Computed values

r²SCAN predicts that a (010) slab of Mg3S2Se (Cc, No. 9) (d_slab = 12.2 Å) has a theoretical lowest direct band-gap energy E_dir of 3.672 eV. HSE predicts that a (010) slab of Tl5BiSe4 (C2/m, No. 12) (d_slab = 6.4 Å) has a theoretical lowest direct band-gap energy E_dir of 0.290 eV. HISS gives a (100) slab of CdHg2Te3 (I-4m2, No. 119) (d_slab = 9.2 Å) a theoretical lowest direct band-gap energy E_dir of 1.722 eV. HSE predicts that a (100) slab of Pb2SeTe (P4/nmm, No. 129) (d_slab = 8.9 Å) has a theoretical lowest direct band-gap energy E_dir of 1.457 eV. In the lab, bulk PbSe0.5Te0.5 (alloy, Fm-3m) shows a band gap of 0.3 eV (300 K, optical gap). HISS+SOC gives the (010) surface of LaInO3 (P21/m) (4.1 Å film) a theoretical lowest direct band-gap energy E_dir of 4.913 eV. HISS+SOC predicts that HgP2 (Cm, No. 8) has a theoretical lowest direct band-gap energy E_dir of 1.089 eV and a hole effective mass (harmonic mean over directions) of 1.008 m_e. HISS+SOC gives Al2BPAs2 (P3m1, No. 156) a theoretical lowest direct band-gap energy E_dir of 1.348 eV and a hole effective mass (harmonic mean over directions) of 0.277 m_e. HSE12 predicts that a (101) slab of VMoTaO6 (P-421m, No. 113) (d_slab = 8.3 Å) has a theoretical lowest direct band-gap energy E_dir of 1.246 eV. rev-vdW-DF2 gives WMoS2Te2 (Pm, No. 6) a theoretical lowest direct band-gap energy E_dir of 1.253 eV. HISS gives a (11-20) slab of InAl3PAs3 (R3m, No. 160) (d_slab = 6.1 Å) a theoretical lowest direct band-gap energy E_dir of 1.335 eV. HISS predicts that a (100) slab of Zn2Ge3O8 (C2/m, No. 12) (d_slab = 14.4 Å) has a theoretical lowest direct band-gap energy E_dir of 5.530 eV. HSE predicts that a (10-10) slab of Ba2NF (R-3m, No. 166) (d_slab = 3.4 Å) has a theoretical lowest direct band-gap energy E_dir of 0.944 eV. HSE03 gives HfPtS3Se (Pm) a theoretical lowest direct band-gap energy E_dir of 1.615 eV and a hole effective mass (harmonic mean over directions) of 0.900 m_e. HSEsol predicts that HgSe (Pmmn, No. 59) has a theoretical lowest direct band-gap energy E_dir of 0.301 eV. When HgSe (F-43m) is measured, the band gap is 0.0 eV (zero-gap material). PBE0@PBE gives a sheet of bismoclite (BiOCl) (1-layer) a theoretical lowest direct band-gap energy E_dir of 5.437 eV. As measured, bulk BiOCl (P4/nmm) has a smallest direct gap of 3.5 eV (298 K, optical absorption). HSEsol gives the (110) surface of PbBiO2Cl (Cmcm) (5.1 Å film) a theoretical lowest direct band-gap energy E_dir of 3.860 eV. In experiments on PbBiO2Cl (Cmcm), the optical gap is 2.45 eV (at an unstated temperature, by diffuse reflectance, on a powder).